a (100)-oriented TaNb6Mo2 surface (C2/m) (d_slab = 14.6 Å) was studied in r2SCAN meta-GGA, where its work function Φ equals 3.79 eV.
a (110)-oriented Hf2CrRh surface (P4/mmm) (d_slab = 9.0 Å) was studied in HSE06 hybrid DFT (remark: doubtful: it includes the strain energy of another functional's geometry), where its E_surf equals 1.66 J m-2.
Within MACE-MPA-0 (machine-learned potential), HfSnO4 (Pnc2) is found to have a mean atomic volume of 12.4 Å³ per atom.
Within r2SCAN meta-GGA, LaCo (P6_3/mmc) is found to have an electronic density of states near the Fermi level (within about 0.4 eV) of 0.600 states/eV per atom, an electron spin polarization in an energy window around EF of 11.32 % and a largest on-site spin moment of 1.062 μB.
Within DFT (PBEsol), a (100)-oriented AuSn surface (Pnma) (d_slab = 4.3 Å) is found to have a work function Φ of 4.43 eV.
TiNiSi (P-62m) was studied in DFT (PBEsol), where its formation energy equals -0.88 eV per atom.
Within vdW-DF-cx, Pb on the Ga site (9-fold site) in SrPt6Ga4 (P-6m2) (1/12 substitution) is found to have an electronic density of states near the Fermi level (within about 0.4 eV) of 0.379 states/eV per atom.
N substituting for O (site 1 of 3) in RuO2 (C2/m) (1 in 24) was studied in SevenNet-l3i5 (machine-learned potential), where its substitution energy equals 2.49 eV.
a (10-10)-oriented strontium monotelluride surface (P6_3/mmc) (d_slab = 11.9 Å) was studied in evGW0@PBEsol, where its calculated smallest direct gap equals 3.595 eV. Experimentally, bulk SrTe (Fm-3m) has a smallest direct gap of 3.6 eV (optical spectroscopy).
Within DFT-LDA, a (010)-oriented Pt6Cu5Al surface (Cmmm) (d_slab = 5.9 Å) is found to have a work function Φ of 5.44 eV.
marcasite-type ruthenium dinitride was studied in optPBE-vdW, where its electronic density of states near the Fermi level (within about 0.4 eV) equals 0.538 states/eV per atom.
Within vdW-DF-C09, a (010)-oriented Cd4ZnS4Se surface (Imm2) (d_slab = 6.1 Å) (remark: doubtful: it includes the strain energy of another functional's geometry) is found to have an E_surf of 0.65 J m-2.
Within r2SCAN meta-GGA, ScHf5Si4 (P4/m) is found to have an electronic density of states near the Fermi level (within about 0.4 eV) of 0.668 states/eV per atom.
A neutral Te vacancy (next to 3 Ge) in Ge2Bi2S2Te3 (R3m) (36-atom cell, from the pure elements) was studied in rVV10, where its energy of formation equals 2.20 eV.
Within SevenNet-0 (machine-learned potential), a neutral vacant O site (next to 2 Ge) in strontium orthogermanate (I4/mmm) (35-atom host supercell, chemical potentials taken from the elemental phases) is found to have an energy of formation of 4.38 eV.
Br substituting for O (site 1 of 2) in Sr2MnAsO6 (I4/m) (1 in 24) was studied in r2SCAN0, where its net magnetic moment of the simulation cell (spin only) equals 17 μB and its largest on-site spin moment equals 4.052 μB.